DFT results

[DFT-PBE] WMo (Cmme), -2% biaxial strain in the (010) plane (remark: without LO-TO splitting): top zone-centre optical mode = 263 cm⁻¹
[MACE-MPA-0 (machine-learned potential)] bismuth titanium oxide BiTiO3 (No. 160) (remark: without LO-TO splitting): top zone-centre optical mode = 454 cm⁻¹
[MACE-MPA-0 (machine-learned potential)] hafnium zirconium selenide HfZr2Se6 (No. 139) (remark: without LO-TO splitting): top zone-centre optical mode = 174 cm⁻¹
[DFT-PBE] scandium yttrium nitride ScYN2 (No. 123) (remark: without LO-TO splitting): top zone-centre optical mode = 514 cm⁻¹
[PET-OMat-S (machine-learned potential)] Mo2CSi (No. 166) (remark: without LO-TO splitting): top zone-centre optical mode = 612 cm⁻¹
[GFN1-xTB (tight binding)] carbon (No. 63) (remark: without LO-TO splitting): top zone-centre optical mode = 1379 cm⁻¹; vs lab value: C (diamond, Fd-3m): highest zone-centre phonon 1332.3 cm⁻¹ (Raman)
[DFT-PBEsol] LaTiPt2 intermetallic (No. 225) (remark: not the ground state; without LO-TO splitting): top zone-centre optical mode = 157 cm⁻¹
[Stillinger-Weber (force field)] ordered W0.5Mo0.5SSe, sheet, +3.2% biaxial strain in its plane (remark: without LO-TO splitting): top zone-centre optical mode = 483 cm⁻¹
[DFT-PBEsol] W2MoSi6 (C222), +2.4% biaxial strain in the (100) plane (remark: without LO-TO splitting): top zone-centre optical mode = 404 cm⁻¹
[SevenNet-0 (machine-learned potential)] iron nickel boride Fe3NiB4 (No. 31) (remark: without LO-TO splitting): top zone-centre optical mode = 748 cm⁻¹
[DFT-PBEsol] MnMg intermetallic (No. 221) (remark: not the ground state; without LO-TO splitting): top zone-centre optical mode = 287 cm⁻¹
[DFT-PBEsol] BAl2N3 (P63mc) (remark: without LO-TO splitting): top zone-centre optical mode = 1164 cm⁻¹
[DFT-r2SCAN] tantala (No. 139) (remark: without LO-TO splitting): top zone-centre optical mode = 1055 cm⁻¹
[DFT-r2SCAN] yttrium scandium indium nitride YScInN3 (No. 107) (remark: without LO-TO splitting): top zone-centre optical mode = 594 cm⁻¹
[DFT (LDA)] titanium monosilicide (No. 65), -1.6% uniaxial strain along [001] (remark: without LO-TO splitting): top zone-centre optical mode = 386 cm⁻¹
[r2SCAN+rVV10] silicon ditelluride (No. 72) (remark: without LO-TO splitting): top zone-centre optical mode = 411 cm⁻¹
[SevenNet-l3i5+D3(BJ) (machine-learned potential)] trigonal tellurium (No. 152) (remark: without LO-TO splitting): top zone-centre optical mode = 103 cm⁻¹; vs lab value: highest zone-centre phonon 141 cm⁻¹ (Raman at room temperature)
[PET-MAD-S 1.6 (machine-learned potential)] niobium molybdenum nitride NbMoN2 (No. 164) (remark: without LO-TO splitting): top zone-centre optical mode = 560 cm⁻¹
[PET-OMat-S+D3(BJ) (machine-learned potential)] yttrium aluminum nitride YAlN2 (No. 156) (remark: without LO-TO splitting): top zone-centre optical mode = 797 cm⁻¹
[PET-MAD-S 1.6 (machine-learned potential)] ordered Sc0.6In0.4N (No. 166) (remark: without LO-TO splitting): top zone-centre optical mode = 683 cm⁻¹
[PET-OMat-S (machine-learned potential)] Au4CoAgSn6 (P3m1) (remark: without LO-TO splitting): top zone-centre optical mode = 219 cm⁻¹
[DFT-PBEsol] Al3As2Sb (No. 156) (remark: without LO-TO splitting): top zone-centre optical mode = 373 cm⁻¹
[MACE-MPA-0 (machine-learned potential)] Sn2HfSiO8 (No. 65) (remark: without LO-TO splitting): top zone-centre optical mode = 786 cm⁻¹
[DFT-PBE] magnesium germanium phosphide (No. 122) (remark: without LO-TO splitting): top zone-centre optical mode = 372 cm⁻¹